Co₂Ag₃Al₃ (#123) (at p = 5 GPa) was studied in DFT (LDA), where its electronic density of states near the Fermi level (within about 0.2 eV) equals 0.520 states/eV per atom, its degree of spin polarisation around E_F equals 4.60 % and its max. atomic spin moment m_s equals 0.240 μ_B.
Ta2Cr (I4/mmm) (+0.5% uniaxial strain along [110]) was studied in hybrid DFT (HSE06), where its volume equals 15.8 Å³/atom.
Within DFT (PBEsol), Ca₂PdIrIn (#62) is found to have a formation energy from the elements of -0.54 eV atom⁻¹.
BaEu₂Cu₆Al₃ (#12) ((010) biaxial strain, ε = +3.6%) was studied in DFT (PBEsol), where its maximum first-shell Cu–neighbour separation r_max equals 2.737 Å and its strain component in the direction normal to (010) equals -1.885 %.
Within TASK, TiSnPtS6 (R3) (+2% biaxial strain in the (0001) plane) is found to have a harmonic mean of the directional hole effective masses of 1.131 mₑ.
Hf₅Sb₄ (#193) was studied in DFT (r2SCAN), where its crystallographic density D_x equals 11.77 g/cm³, its mean NN distance equals 2.888 Å, its lattice parameter a equals 8.739 Å, its c-axis length equals 5.885 Å and its mean distance between the Sb site and its first-shell neighbors equals 3.014 Å.
Zr2Au4Cd3 (P-3m1) was studied in hybrid DFT (HSE06), where its formation energy from the elements equals -0.38 eV atom⁻¹.
1T-NbS₂ (+2.4% axial strain along [11̄00] at fixed cross-section) was studied in rev-vdW-DF2, where its electronic density of states near the Fermi level (within about 0.2 eV) equals 0.621 states/eV per atom, its mean Fermi speed equals 4.354 10⁵ m/s, its elastic strain energy equals 4.893 meV atom⁻¹ and its σ_uniaxial (tensile > 0) equals 3.575 GPa.
Within DFT (LDA), Fe₅GaSi₂ (#139) is found to have a volume of 10.3 Å³/atom.
Cs₂PoI₆ (#225) was studied in DFT (PBEsol), where its volume equals 44.7 Å³/atom. Experimentally, it has a volume of 45.52 Å³/atom (diffraction).
NiPd5Si3 (I-4m2) (-1.5% uniaxial strain along [100]) was studied in SevenNet-l3i5 (machine-learned potential), where its volume equals 15.3 Å³/atom.
Ba2FeH6 (Fm-3m) was studied in DFT (PBEsol), where its volume equals 12.9 Å³/atom.
ordered TlAlSe₁.₅Te₀.₅ (#6) was studied in HSE06+D3(BJ), where its calculated E_g equals 1.24 eV.
Within r²SCAN+D3(BJ), β-InSe (#194) (-2% uniaxial deformation along [0001]) is found to have an elastic strain energy of 1.244 meV atom⁻¹ and a σ_uniaxial (tensile > 0) of -0.708 GPa.
Within TM, UAl3 (Pm-3m) (+0.75% uniaxial strain along [001]) (remark: not the ground state) is found to have a magnetic moment of 0.60 μ_B/atom.
Within DFT (r2SCAN), Pd₅Zn₃ (#65) ((010) biaxial strain, ε = +3%) is found to have an electronic density of states near the Fermi level (within about 0.2 eV) of 0.350 states/eV per atom, an elastic strain energy of 13.68 meV atom⁻¹ and an average in-plane normal stress (+ tensile, − compressive) of 4.811 GPa.